[DFT-PBEsol] NbW (P4/nmm, #129), (4+4) SL: crystal density = 13.94 g cm⁻³, average nearest-neighbor distance ⟨dNN⟩ = 2.763 Å, a-axis length = 3.193 Å, lattice parameter c = 12.93 Å, mean Nb–neighbor distance (8 nearest neighbors) = 2.803 Å, mean W–neighbor distance (8 nearest neighbors) = 2.751 Å
[DFT-r2SCAN] CsCl-type MgPd (Pm-3m, #221): bulk elastic modulus = 104 GPa
[DFT-PBEsol] InAlP2 (P-4m2, #115): Voigt–Reuss–Hill shear modulus = 37.95 GPa, Young's modulus E in the Hill approximation = 97.67 GPa, single-crystal elastic constant C11 = 136.1 GPa, single-crystal elastic constant C12 = 35.64 GPa, single-crystal elastic constant C13 = 59.37 GPa
[PET-OMAD-S (machine-learned potential)] Ti2NbRu3 (P4/mmm): bulk elastic modulus = 217 GPa
[DFT (LDA)] L11 NiCu (R-3m, #166) (remark: doubtful): density of states N(E) averaged over approximately EF ± 0.2 eV = 0.805 states/eV per atom
[DFT-PBEsol] W2GeSi (P-6m2): electrical resistivity at 300 K = 14.1 μΩ·cm
[DFT-r2SCAN] TaMo3 (P4/mmm, #123) (remark: doubtful): density of states N(E) averaged over approximately EF ± 0.2 eV = 0.479 states/eV per atom, mean magnitude of the group velocity on the Fermi surface = 7.047 10⁵ m/s
[DFT-PBEsol] TiTaRu2 (P4/mmm, #123): bulk elastic modulus = 252 GPa
[EAM (force field)] AgCuTi (P3m1, #156): single-crystal elastic constant C44 = 31.27 GPa, ν_VRH = 0.359, longitudinal sound velocity vl (polycrystalline) = 4.535 km/s, vt (polycrystal) = 2.126 km/s, Debye temperature ΘD from the average sound velocity = 282.4 K
[DFT-PBEsol] NiAs-type NiSe (remark: without LO-TO splitting): top zone-centre optical mode = 233 cm-1
[WC] TaWN (P4/nmm, #129): density of states N(E) averaged over approximately EF ± 0.2 eV = 0.248 states/eV per atom
[PET-OMAD-S (machine-learned potential)] rock-salt ZrN, uniaxial strain ∥ [110]: +1.5%, transverse dimensions constant: total energy per atom referenced to zero strain = 3.175 meV/atom, axial stress under uniaxial loading (tensile positive) = 5.683 GPa
[PET-MAD-S 1.6 (machine-learned potential)] SnCu (P63/mmc, #194), lattice fixed to that of AlCu: single-crystal elastic constant C44 = 56.85 GPa, ν_VRH = 0.411, longitudinal sound velocity vl (polycrystalline) = 5.984 km/s, vt (polycrystal) = 2.320 km/s, Debye temperature ΘD from the average sound velocity = 330.6 K
[GFN1-xTB (tight binding)] wurtzite BP (P63mc, #186) (remark: without LO-TO splitting): top zone-centre optical mode = 789 cm-1; vs lab value: BP (zinc blende, F-43m): highest zone-centre phonon = 794 cm⁻¹ (300 K, Raman scattering)
[PBE0@PBE] tetragonal SrC2 (I4/mmm, #139), uniaxial [110] strain of -2%: theoretical min. direct gap = 4.405 eV
[WC] face-centered cubic Li: density of states N(E) averaged over approximately EF ± 0.4 eV = 0.474 states/eV per atom, unscreened plasma energy averaged over polarisation directions = 6.659 eV, (ρλ)_avg over directions = 9.377 10⁻¹⁶ Ω m²; vs lab value: Li (Im-3m): plasma energy = 6.4 eV (Drude fit to optical data)
[DFT-PBE] TaNbC2 (P4/mmm, #123): density of states N(E) averaged over approximately EF ± 0.2 eV = 0.350 states/eV per atom, mean magnitude of the group velocity on the Fermi surface = 8.389 10⁵ m/s
[DFT-PBEsol] hcp Os: mean atomic volume = 13.9 Å3/atom; vs lab value: volume = 13.99 Å³/atom (diffraction)
[revTPSS] GaAl2N3 (I4/mmm, #139): theoretical band-gap energy = 2.69 eV; vs lab value: GaAl2N3 (alloy, P63mc): band gap = 4.87 eV (film, optical transmittance and reflectance)
[DFT-PBEsol] Ga2PAs (P3m1, #156): Debye temperature ΘD from the average sound velocity = 374.3 K
[PET-MAD-S 1.6 (machine-learned potential)] YAlN2 (P3m1) (remark: without LO-TO splitting): top zone-centre optical mode = 742 cm-1
[PBE+D3(BJ)] rhombohedral Sb (remark: doubtful): density of states N(E) averaged over approximately EF ± 0.2 eV = 0.091 states/eV per atom
[DFT-PBE] beta-Sn, under 6 GPa pressure: density of states N(E) averaged over approximately EF ± 0.2 eV = 0.442 states/eV per atom, mean magnitude of the group velocity on the Fermi surface = 13.32 10⁵ m/s, unscreened plasma energy averaged over polarisation directions = 9.426 eV, bare in-plane plasma frequency ωp,ab = 9.675 eV, intraband plasma frequency ωp (E ∥ c) = 8.908 eV, (ρλ)_avg over directions = 8.018 10⁻¹⁶ Ω m²
[GLLB-SC] sphalerite-type CdTe, +0.5% isotropic strain within the (001) plane: theoretical min. direct gap = 1.387 eV; vs lab value: unstrained CdTe (sphalerite, F-43m): band gap = 1.5 eV (at Γ)
[DFT-PBEsol] fcc Cu, +1.6% isotropic strain within the (001) plane: mean atomic volume = 11.4 Å3/atom; vs lab value: unstrained Cu (Fm-3m): volume = 11.79 Å³/atom (293 K, diffraction)
[DFT-PBEsol] B1 SrSe, under 4 GPa pressure: bulk elastic modulus = 62 GPa; vs lab value: SrSe (NaCl type, Fm-3m) at ambient pressure: bulk modulus = 43 GPa (mean cation polyhedral modulus, equals crystal's by symmetry)
[DFT-r2SCAN] 3C-SiC (F-43m), +1.8% shear strain between [001] and [110]: hole effective mass (harmonic mean over directions) = 0.484 m_0; vs lab value: unstrained SiC (3C, F-43m): hole mass = 0.45 m_e
[GLLB-SC] BeSO4 (I-4): CBM effective mass = 0.65 m_0
[DFT-PBEsol] hexagonal diamond Si, uniaxial [11-20] strain of +1.5%: vt (polycrystal) = 5.106 km/s, Debye temperature ΘD from the average sound velocity = 618.1 K; vs lab value: unstrained Si (Fd-3m): transverse speed of sound = 5.41 km/s; unstrained Si (diamond, Fd-3m): Debye temperature = 650 K
[DFT (LDA)] Al2BP3 (I-4m2, #119), uniaxial [100] strain of +1%: hole effective mass (harmonic mean over directions) = 0.336 m_0
[PBE+D3(BJ)] hexagonal H2CdO2, -0.8% isotropic strain within the (0001) plane: a-axis length = 3.528 Å, lattice parameter c = 4.625 Å, crystal density = 4.878 g cm⁻³, average nearest-neighbor distance ⟨dNN⟩ = 1.251 Å, out-of-plane strain ε⊥ for the (0001) orientation = 0.693 %; vs lab value: unstrained H2CdO2 (CdI2 type, P-3m1): a = 3.48, c = 4.67 Å; unstrained H2CdO2 (trigonal, P-3m1): density = 4790 kg/m³ (288 K)
[DFT-PBE] B1 NaF, uniaxial [110] strain of -2%: CBM effective mass = 0.56 m_0